| Crystal | Space group | System | Functional | Remark | Result | observed |
|---|---|---|---|---|---|---|
| InBNAs | P3m1 | fixed GaBNAs cell | rev-vdW-DF2 | - | density of states within about 0.4 eV of the Fermi level 0.269 states/eV per atom | - |
| VTaGe<sub>2</sub> | R-3m | - | MACE-MPA-0 (machine-learned potential) | - | bulk modulus 135 GPa | - |
| TiFeCoNi | Pmm2 | - | r2SCAN meta-GGA | doubtful | density of states within about 0.2 eV of the Fermi level 0.797 states/eV per atom; mean Fermi velocity 2.714 10⁵ m/s; spin polarisation near the Fermi level -63.96 %; largest spin moment on one atom 2.830 μB | - |
| Pb<sub>3</sub>Hf<sub>3</sub>Al<sub>2</sub>C<sub>2</sub> | P-4m2 | - | r2SCAN meta-GGA | - | density of states within about 0.2 eV of the Fermi level 0.438 states/eV per atom | - |
| β-tridymite SiO2 | P63/mmc | -2.4% biaxial strain in the (0001) plane | Vashishta (force field) | - | energy relative to the unstrained cell 5.158 meV/atom; mean in-plane stress, positive in tension -2.036 GPa | - |
| ε-CoSi | - | - | GFN1-xTB (tight binding) | - | volume 11.5 Å³ per atom | - |
| rock-salt ScN | - | [110], [001] shear strain component = +3.38% | PET-OMat-S (machine-learned potential) | - | lowest optical phonon at the zone centre (negative if imaginary) 270.6 cm⁻¹ | - |
| NbTi<sub>3</sub>Si<sub>2</sub>Ge<sub>2</sub> | Pmmm | - | LDA (VWN) | - | density of states within about 0.2 eV of the Fermi level 0.628 states/eV per atom | - |
| cubic ZrN | - | - | DFT-LDA | without LO-TO splitting | top optical phonon 515 cm⁻¹ | - |
| MoReS<sub>2</sub>Te<sub>2</sub> | P3m1 | +1.6% strain applied along the [0001] axis | DFT-LDA | - | density of states within about 0.2 eV of the Fermi level 0.431 states/eV per atom | - |
| InGaNAs | Pm | (001) plane strained biaxially by +1% | MACE-MPA-0 (machine-learned potential) | - | volume 19.7 Å³ per atom | - |
| MoGa<sub>7</sub> | Fm-3m | - | DFT (PBE) | doubtful: it includes the strain energy of another functional's geometry | energy of formation 0.11 eV per atom | - |
| α-Li<sub>2</sub>O | - | +3.6% biaxial (001) strain at constant perpendicular cell length | SevenNet-l3i5 (machine-learned potential) | - | lowest optical phonon at the zone centre (negative if imaginary) 308.2 cm⁻¹ | - |
| VCl<sub>3</sub> | R-3 | pressure: 2 GPa | PBE+D3(BJ) | - | net moment 0.50 μB per atom | - |
| lonsdaleite (C) | - | (0001) plane strained biaxially by +2% | DFT (PBEsol) | doubtful | energy relative to the unstrained cell 17.30 meV/atom | - |
| TlAlZr2O6 | Amm2 | - | SevenNet-0 (machine-learned potential) | - | energy of formation -2.61 eV per atom | - |
| Ba<sub>3</sub>CoSb<sub>2</sub>O<sub>9</sub> | P6<sub>3</sub>/mmc | - | PBE+U | - | volume 14.8 Å³ per atom | volume 14.29 Å³/atom (diffraction) |
| PdIrSi<sub>2</sub> | Pmm2 | - | DFT (PBEsol) | - | density of states within about 0.4 eV of the Fermi level 0.294 states/eV per atom | - |
| Li<sub>4</sub>BaN<sub>2</sub> | I4<sub>1</sub>/amd | - | MACE-MPA-0 (machine-learned potential) | - | bulk modulus 45 GPa | - |
| GaAl2N2P | P21 | +1% uniaxial strain along [100] | PBEsol+D3 | doubtful | mean electron mass 0.23 electron masses | - |
| ZrGeSiO<sub>6</sub> | P2 | - | CHGNet 0.3.0 (machine-learned potential) | - | volume 18.7 Å³ per atom | - |
| ErZr<sub>2</sub>V<sub>3</sub>Si<sub>6</sub> | Immm | - | DFT (PBE) | 4f levels left out | calculated gap between filled and empty bands at the mesh's k-points, which can be wider than the band gap (0 if under 0.1 eV) 0.00 eV | - |
| AlBN<sub>2</sub> | P3m1 | - | DFT (PBEsol) | - | density 3.326 g/cm³; mean distance to the nearest neighbour 1.641 Å; lattice constant a 2.851 Å; lattice constant c 4.669 Å; mean distance from the Al site to its 4 nearest neighbours 1.824 Å | - |
| Li<sub>7</sub>Pb<sub>2</sub> | Cmmm | - | DFT (PBE) | - | density 4.564 g/cm³; mean distance to the nearest neighbour 2.800 Å; lattice constant a 10.12 Å; lattice constant b 13.97 Å; lattice constant c 4.763 Å; mean distance from the Pb site to its 14 nearest neighbours 3.080 Å | Li7Pb2 (hexagonal, P321): density 4.53 g/cm³ (helium displacement densitometer) |
| chalcopyrite CdSnAs2 | I-42d | - | DFT (PBEsol) | - | elastic constant C44 32.33 GPa; Poisson's ratio (Hill average) 0.311; longitudinal speed of sound in a polycrystal 3.917 km/s; transverse speed of sound in a polycrystal 2.053 km/s; elastic Debye temperature 225.1 K | transverse speed of sound 2.06 km/s, Debye temperature 234 K (from data near 4 K, thermal conductivity) |
| Te<sub>3</sub>MoO<sub>12</sub> | P4/m | - | r2SCAN meta-GGA | - | mean electron mass 0.73 electron masses | - |
| 2H-WSe<sub>2</sub> | - | - | r²SCAN+rVV10 | - | lowest optical phonon at the zone centre (negative if imaginary) 19.92 cm⁻¹ | - |
| Nb2Si3C3Sn2 | R3m | - | r2SCAN meta-GGA | - | volume 15.6 Å³ per atom | - |
| Mn3AgN | P-4m2 | - | DFT (PBEsol) | - | energy of formation -0.17 eV per atom | - |
| TiCoCuAg | P4mm | - | PET-OMat-S (machine-learned potential) | - | volume 14.2 Å³ per atom | - |
| hexagonal La<sub>2</sub>O<sub>3</sub> | P-3m1 | - | PBE0 | - | calculated smallest direct gap 6.240 eV | La2O3 (C-form, Ia-3): optical gap 5.6 eV (film, onset of strong absorption, UV absorption edge) |
| Sn<sub>4</sub>PbGeS<sub>6</sub> | C2/m | - | PET-OMAD-S (machine-learned potential) | - | energy of formation -0.44 eV per atom | - |